Simulation summary

| Formula | Symmetry | Case | observed | Method | Remark | Result |
|---|---|---|---|---|---|---|
| FeCN2 | P63/mmc | - | volume 10.87 Å³/atom (293 K, diffraction) | PET-OMat-S (machine-learned potential) | not the ground state | volume 11 Å³ per atom |
| cubic CoFe2Ge | #216 | Cu_Fe (next to 4 Fe and 4 Ge), 25% Cu | - | LDA | - | density of states within about 0.4 eV of the Fermi level 0.840 states/eV per atom; spin polarisation near the Fermi level -40.57 %; net spin moment of the cell 8.891 μB; largest spin moment on one atom 2.551 μB |
| hexagonal AlGaSc | #187 | - | - | r2SCAN | - | density of states within about 0.4 eV of the Fermi level 0.343 states/eV per atom |
| tetragonal Au4Fe | #139 | - | - | r2SCAN | - | density of states within about 0.2 eV of the Fermi level 0.434 states/eV per atom; spin polarisation near the Fermi level -35.59 %; largest spin moment on one atom 3.292 μB |
| triclinic K2N2O5 | #1 | Va_O^{0} (site 5 of 5), 54-atom cell | - | B3PW91 | doubtful | computed widest gap near the Fermi level 2.551 eV |
| tetragonal Co2MnMo | #123 | - | - | PBEsol | - | density of states within about 0.4 eV of the Fermi level 0.883 states/eV per atom; spin polarisation near the Fermi level 0.83 %; largest spin moment on one atom 1.365 μB |
| CuAgLa2 | - | (110)-oriented film, about 8 Å thick, with Mg for the outermost Ag | - | r2SCAN | - | work function 3.2 eV |
| CuSn3O4 | - | nanosheet | - | r2SCAN | - | lattice constant a 3.903 Å; lattice constant b 7.292 Å; height between the outermost atoms 2.409 Å |
| tetragonal CuPd2Mg | #123 | Pt_Pd, 1 in 16 | - | PBEsol | - | density of states within about 0.4 eV of the Fermi level 0.271 states/eV per atom |
| tetragonal SnWV | #139 | - | - | PET-OMat-S (machine-learned potential) | - | volume 18 Å³ per atom |
| (110) tetragonal Rh2YCa surface | #123 | 9.5 Å film | - | HSE06 | doubtful: it includes the strain energy of another functional's geometry | surface energy 1.2 J/m² |
| chalcopyrite SnCdAs2 | - | Mg_Cd, 1 in 8 | - | r2SCAN | - | substitution energy -0.9 eV |
| monoclinic K2Te5 | #12 | Va_Te^{0} (4-fold site), 28-atom cell | - | r2SCAN | - | mean outward shift of the defect site's first shell of neighbours -0.127 Å; largest shift of a host atom 0.301 Å |
| Sc5HfZn6 | Cmmm | (010) surface, 14.0 Å film | - | mBEEF | - | work function 3.9 eV |
| monoclinic Ge5S2Se2Te | #8 | Te_Se^{0} (site 2 of 2), 30-atom cell, from the pure elements | - | rev-vdW-DF2 | doubtful: it includes the strain energy of another functional's geometry | formation energy 0.7 eV |
| monoclinic Pd8NbTi2 | #12 | - | - | LDA | - | density of states within about 0.4 eV of the Fermi level 0.595 states/eV per atom |